Calculated properties

* W3Mo5 (C2), -1.2% biaxial strain in the (001) plane: r2SCAN lattice parameter a 5.406 Å, lattice parameter b 17.65 Å, unit-cell edge length c 2.769 Å, D_calc 13.73 g/cm3, average nearest-neighbor distance 2.703 Å, shortest bond length from W to its first coordination sphere 2.702 Å
* hexagonal Au2GaBSi2 (P-6m2): PBEsol D_calc 9.302 g/cm3, average nearest-neighbor distance 2.413 Å, lattice parameter a 3.829 Å, unit-cell edge length c 7.459 Å, mean distance d_avg of the 13 nearest atoms from the Au site 2.940 Å
* cubic TaV3C4 (Pm-3m): PBEsol lattice parameter a 4.222 Å, D_calc 8.425 g/cm3, average nearest-neighbor distance 2.111 Å
* trigonal ordered In0.125Al0.875N (P3m1): LAK calculated smallest direct gap 2.111 eV
* hexagonal WMoS2Te2 (P-6m2), (10-10) plane strained biaxially by +1.6%: rev-vdW-DF2 unit-cell edge length c 13.46 Å, D_calc 7.519 g/cm3, average nearest-neighbor distance 2.581 Å, shortest bond length from Mo to its first coordination sphere 2.451 Å, d_max from Mo to its first coordination shell 2.468 Å, out-of-plane strain ε_⊥ for the (10-10) orientation -0.540 %
* CaBi2Pb (P4/mmm), +1% uniaxial strain along [100], other dimensions held: r2SCAN average nearest-neighbor distance 3.463 Å, shortest bond length from Bi to its first coordination sphere 3.463 Å, d_max from Bi to its first coordination shell 3.659 Å
* CsCl-type TaRu: rev-vdW-DF2 density of states within about 0.2 eV of the Fermi energy 1.488 states/eV per atom, avg. Fermi velocity v_F 3.364 10⁵ m/s
* CaF2 (Fm-3m), +1% biaxial strain in the (001) plane: PET-OMat-S+D3(BJ) (machine-learned potential) volume per atom 13.9 Å³ per atom; vs experiment: unstrained CaF2 (Fm-3m): volume = 13.50 Å³/atom (100 K, diffraction)
* trigonal PdCuAl2 (P-3m1): PBEsol D_calc 5.909 g/cm3, average nearest-neighbor distance 2.512 Å, lattice parameter a 3.738 Å, unit-cell edge length c 5.202 Å, mean distance d_avg of the 8 nearest atoms from the Pd site 2.552 Å
* HfSe2, 2D sheet: HSEsol calculated electronic band gap 1.33 eV
* cubic HfRuCoNi (F-43m): PBEsol formation energy -0.13 eV per atom
* orthorhombic ordered WSe1.5Te0.5 (Imm2), (010)-plane biaxial strain: -3.6%, cell clamped out of plane: PBE+D3(BJ) (remark: doubtful) electron effective mass m* 0.36 m_0
* A15 Mo3Ga (Pm-3n): SCAN (remark: doubtful: it includes the strain energy of another functional's geometry) formation energy -0.19 eV per atom; vs experiment: formation enthalpy = -66.4 kJ/mol, or -0.172 eV/atom (powder, high-temperature direct synthesis calorimetry)
* hexagonal ordered Ti0.5Zr0.5C (P6_3mc): LDA D_calc 4.933 g/cm3, average nearest-neighbor distance 2.020 Å, lattice parameter a 3.601 Å, unit-cell edge length c 9.781 Å, mean distance d_avg of the 4 nearest atoms from the Zr site 2.165 Å
* hexagonal AuGa3 (P6_3/mmc): LDA (VWN) (remark: doubtful) density of states within about 0.2 eV of the Fermi energy 0.333 states/eV per atom
* orthorhombic LiBa2Fe3O6 (Fmmm): PBE+U volume per atom 15.0 Å³ per atom